Simulation summary

[AM05] Li2Br3 (R-3c) (remark: doubtful: it includes the strain energy of another functional's geometry): enthalpy of formation = -1.08 eV/atom
[PBEsol0] ordered GaTe0.25Se0.25S0.5 (P3m1), -3.6% biaxial strain in the (0001) plane, other dimensions held: computed lowest direct bandgap = 1.650 eV
[GFN1-xTB (tight binding)] ordered W0.25Mo0.75S1.25Se0.75 (Pm) (remark: doubtful: it relaxed to a cell whose proportions differ from the given one's by over 8%): volume = 18.3 Å³ per atom
[SevenNet-l3i5 (machine-learned potential)] TeMoO6 (P4mm): lowest zone-center optical phonon frequency (negative if imaginary) = -119.3 cm^-1
[PBEsol] ordered Ga1.5Al1.5N2As (Pmm2), +2% uniaxial strain along [010]: density of electronic states g(E) within roughly 0.4 eV on either side of the Fermi level = 0.137 states/eV per atom, total energy per atom referenced to zero strain = 1.432 meV/atom, uniaxial stress (tension positive) = 1.773 GPa
[PBEsol] cubic BaBiO3 (Fm-3m): a = 8.730 Å, theoretical density = 7.873 g cm⁻³, avg. NN distance r_NN = 2.331 Å, smallest separation between any bismuth atom and another atom = 2.129 Å; vs experiment: a = 8.776 Å (diffraction); BaBiO3 (orthorhombic): density = 7.88 g/cm³
[PBE+D3(BJ)] 2H-PbI2 (P-3m1): harmonic mean of the directional hole effective masses = 0.696 m_e
[PET-OMAD-S (machine-learned potential)] ZrSnSe4, ultrathin sheet, -0.8% biaxial strain in its plane: total energy per atom referenced to zero strain = 1.149 meV/atom, average in-plane stress (tensile positive) = -0.562 N/m
[LDA (VWN)] AlIn3P4 (P-43m): harmonic mean of the directional hole effective masses = 0.222 m_e
[PBE] PdNiGeSi (Pmn21), +2.25% shear strain between [100] and [010]: avg. NN distance r_NN = 2.387 Å, shortest Si–X distance (X in the first shell) = 2.352 Å, longest Si bond length in the first coordination shell = 2.848 Å
[PBE] Mn (Fmmm), at 10 GPa: volume = 10.7 Å³ per atom; vs experiment: Mn (I-43m) at ambient pressure: volume = 12.20 Å³/atom (diffraction)
[CHGNet 0.3.0 (machine-learned potential)] Sr3AsBi (Pm-3m): Voigt–Reuss–Hill shear modulus = 10.07 GPa, Young's modulus E in the Hill approximation = 26.81 GPa, c11 = 66.13 GPa, c12 = 6.73 GPa, c44 = 3.87 GPa, Hill-averaged Poisson ratio = 0.332
[r²SCAN] TiW3 (C2/m), +1% uniaxial strain along [010]: density of electronic states g(E) within roughly 0.2 eV on either side of the Fermi level = 0.689 states/eV per atom, total energy per atom referenced to zero strain = 1.182 meV/atom, uniaxial stress (tension positive) = 2.377 GPa
[r²SCAN] Zr2TiPdSi4 (Pm), +4.5% uniaxial strain along [001]: density of electronic states g(E) within roughly 0.2 eV on either side of the Fermi level = 0.389 states/eV per atom, total energy per atom referenced to zero strain = 8.243 meV/atom, uniaxial stress (tension positive) = 3.670 GPa
[GW (G₀W₀@PBEsol)] 3R-WS2 (R3m), -3.6% biaxial strain in the (0001) plane: computed lowest direct bandgap = 2.620 eV; vs experiment: unstrained WS2 (3R, R3m): smallest direct gap = 2.06 eV (77 K, A exciton transition energy, exciton binding not added)
[PBEsol] Ta3WC4 (C2/m), -1.5% biaxial strain in the (001) plane: density of electronic states g(E) within roughly 0.2 eV on either side of the Fermi level = 0.301 states/eV per atom
[HSE06@PBE] NaSbSe2 (P2/c): computed bandgap = 1.25 eV; vs experiment: NaSbSe2 (Fm-3m): band gap = 1.3 eV (298 K, approximate)
[LDA] FeCl3, ultrathin sheet (remark: not the ground state): ionization energy = 7.31 eV
[GW (G₀W₀@PBE)] SnPtS4 (P2/m), +0.5% biaxial strain in the (100) plane: computed lowest direct bandgap = 1.625 eV
[MACE-MPA-0 (machine-learned potential)] LaLu3O6 (P3m1): volume = 13.6 Å³ per atom
[HSE06] cubic pyrochlore Pb2Ta2O7, at 6 GPa: computed lowest direct bandgap = 2.557 eV
[HSE06@PBE] Al2O3 (Pbcn): computed lowest direct bandgap = 7.432 eV; vs experiment: Al2O3 (α (sapphire), R-3c): band gap = 8.8 eV
[PBE] Ti2SiGe (Pmmm), -3% biaxial strain in the (001) plane: longest Si bond length in the first coordination shell = 2.958 Å, ε_zz (z normal to the (001) plane) = 4.020 %
[mBJ] Sn3SO6 (P21/m) (remark: doubtful): harmonic mean of the directional hole effective masses = 2.064 m_e
[HSE06] ilmenite-type ZnSnO3, at 4.5 GPa: computed lowest direct bandgap = 3.519 eV; vs experiment: ZnSnO3 (R-3) at ambient pressure: optical gap = 3.7 eV (at an unstated temperature, by optical absorption)
[PET-OMat-S (machine-learned potential)] TaWTe4, ultrathin sheet, +2% biaxial strain in its plane: total energy per atom referenced to zero strain = 6.723 meV/atom, average in-plane stress (tensile positive) = 1.378 N/m
[LAK] SnPbGe2 (R3m): enthalpy of formation = 0.13 eV/atom
[PBE+D3(BJ)] ordered W0.5Mo0.5S0.5Se1.5 (P3m1): volume = 19.2 Å³ per atom
[PBE] Li2Co3NbO8 (R-3m): a = 5.836 Å, unit-cell edge length c = 14.03 Å, theoretical density = 4.956 g cm⁻³, avg. NN distance r_NN = 1.931 Å
[r2SCAN+D3(BJ)] cubic Li3Bi: Voigt–Reuss–Hill shear modulus = 26.12 GPa, Young's modulus E in the Hill approximation = 61.49 GPa, c11 = 45.48 GPa, c12 = 24.86 GPa, c44 = 47.74 GPa
[rSCAN] SnMoS4 (P3m1) (remark: doubtful: it includes the strain energy of another functional's geometry): enthalpy of formation = -0.50 eV/atom
[r²SCAN] ScNbFe4 (P-6m2), at 7.5 GPa: magnetization M = 1.17 μ_B/atom; vs experiment: Sc0.5Nb0.5Fe2 (alloy, P63/mmc) at ambient pressure: saturation moment per atom = 0.1433 μB (4 K, magnetometry)